{"compound": "Ba2Fe2OS2F2", "space_group": "No. 139", "system": "-1.2% uniaxial strain along [001]", "method": "PET-OMat-S (machine-learned potential)", "cell volume per atom [A^3/atom]": 18.9, "expt.": "unstrained Ba2Fe2OS2F2 (I4/mmm): volume 18.03 Å³/atom (diffraction)"}
{"compound": "rock salt cesium fluoride", "space_group": "No. 225", "system": "+1% biaxial strain in the (001) plane", "method": "DFT-PBE", "cell volume per atom [A^3/atom]": 29.0, "expt.": "unstrained CsF (Fm-3m): volume 27.11 Å³/atom (diffraction)"}